Computed values

DFT-PBE run on ordered Ga₀.₅Al₀.₅N (R3m, #160), at 0.5 GPa finished: static dielectric constant κ = 10
DFT-PBE run on AgCsO (I4/mmm, #139), initial space group I-4m2 finished: cell volume per atom = 28 A^3/atom; vs expt.: volume 26.96 Å³/atom (diffraction)
DFT (r2SCAN) run on NbW2Ta (P4mm) finished: electronic DOS in a window of about ±0.2 eV centered on the Fermi energy = 0.587 states/eV per atom, Fermi velocity averaged over the Fermi surface = 7.359 10⁵ m/s
DFT-PBE run on high quartz (silica), biaxial ε∥ = -1.5%, (10-10) plane finished: cell volume per atom = 14 A^3/atom; vs expt.: unstrained SiO2 (P6222): volume 13.23 Å³/atom (diffraction)
SevenNet-0 (machine-learned potential) run on Ge₂O₅Sr (P-1, #2) finished: polycrystalline shear modulus in the Voigt-Reuss-Hill approximation = 43.62 GPa, Young's modulus E in the Hill approximation = 115.7 GPa, Poisson's ratio νH in the Hill approximation = 0.326, speed of sound (longitudinal, polycrystalline) = 5.696 km/s, polycrystalline shear wave velocity = 2.897 km/s, elastic Debye temperature θD = 416.5 K
DFT (LDA) run on PtSe₄Sn, two-dimensional (2D) nanosheet, using the SnPtS₄ cell parameters finished: conduction band minimum below the vacuum level = 4.8 eV
DFT (LDA) run on NaAg2PS4 (I-42m) finished: cell volume per atom = 21 A^3/atom
DFT-PBEsol run on ZrTiSi2 (Pmmn) finished: cell volume per atom = 16 A^3/atom
MACE-MPA-0 (machine-learned potential) run on ordered Hf₀.₅Ti₀.₅Ge (Pmma, #51) (remark: doubtful) finished: cell volume per atom = 18 A^3/atom
DFT-PBEsol run on PbTl2GeTe2, sheet, -2.4% uniaxial strain along a shortest lattice vector (remark: doubtful) finished: electronic DOS in a window of about ±0.2 eV centered on the Fermi energy = 0.034 states/eV per atom
DFT-PBEsol run on GeMg₂O₆Si (R3, #146) (remark: doubtful: it includes the strain energy of another functional's geometry) finished: formation enthalpy = -2.6 eV per atom
DFT-PBE run on O₃SbTl₃ (R3m, #160) finished: cell volume per atom = 24 A^3/atom